First-principles data

At the PBEsol+DMFT level, Pb₃ZrTiRuO₉ (Amm2) shows a computed band gap E_g of 0.00 eV. At the SCAN level, Cs₃TaSe₃Te (Cmc2₁) (remark: doubtful: it includes the strain energy of another functional's geometry) shows an E_f of -1.24 eV atom⁻¹. At the PBEsol+SOC level, Sr₂CoGe (R3m) (+2% [0001] uniaxial strain) shows an average volume per atom of 30.3 Å^3/atom. At the DFT-PBEsol level, InSbF₆ (C2/m) (+1.5% [100] uniaxial strain) shows an average volume per atom of 18.2 Å^3/atom. According to r²SCAN+SOC, Ni2Au (P-3m1) has an electronic density of states near the Fermi level (within about 0.2 eV) of 0.975 states/eV per atom, a maximum site-projected spin moment of 0.733 Bohr magnetons and a largest orbital moment magnitude on any atom of 0.052 Bohr magnetons. According to hybrid DFT (HSE06), AgCu₆Ge (P-6m2) has an electronic density of states near the Fermi level (within about 0.2 eV) of 0.213 states/eV per atom. According to MACE-MPA-0 (machine-learned potential), Sc₂Rh₄GaAl (P4/mmm) has an E_f of -1.03 eV atom⁻¹. At the N12 level, ZrMoVN3 (Imm2) shows an E_f of -0.67 eV atom⁻¹. According to SevenNet-l3i5 (machine-learned potential), YIrAl (P-62m) has a minimum optical phonon frequency ω_min at the Γ point (imaginary modes negative) of 65.32 cm-1. When unstrained Nb2O5 (I4/mmm) is measured, the volume is 14.29 Å³/atom (diffraction). At the DFT (r2SCAN) level, M-Nb₂O₅ (-1% [110] uniaxial strain) shows an average volume per atom of 14.1 Å^3/atom. Measurements on unstrained AgAlO2 (Pna21) find a band gap of 2.95 eV (powder). According to r²SCAN0, 2H-AgAlO₂ (shear strain of +6.75% between the [0001] and [11-20] directions) (remark: doubtful: the k-points may have missed a band edge, or a crossing of bands) has a computed band gap E_g of 3.94 eV. At the PET-OMat-S (machine-learned potential) level, Fe₄Pt₅Ni (P4/mmm) shows a C44 of 105.2 GPa, a ν_VRH of 0.298, a polycrystalline longitudinal elastic wave velocity v_l of 4.424 km s⁻¹, a v_t (polycrystal) of 2.373 km s⁻¹ and a Debye temperature Θ_D from the average sound velocity of 328.6 K. At the DFT-PBEsol level, Ti2Co3Mg2 (R3m) (on the lattice of Ti2Co3Al2) shows an electronic density of states near the Fermi level (within about 0.2 eV) of 1.054 states/eV per atom, a near-E_F spin polarization of -16.20 % and a maximum site-projected spin moment of 1.041 Bohr magnetons. At the PET-OMat-S (machine-learned potential) level, CuNi₅Al₂ (I4/mmm) (remark: without LO-TO splitting) shows a maximum zone-center phonon frequency (no LO-TO splitting) of 342 cm-1. According to DFT-PBEsol, LiFe₂B₂ (I4/mmm) has a Voigt–Reuss–Hill shear modulus of 43.84 GPa, a Hill-averaged Young's modulus of 121.9 GPa and a ν_VRH of 0.390. At the MS-PBEl level, Mg2ZrTiN4 (P2/m) shows a directionally averaged hole effective mass (harmonic mean) of 0.456 m_e.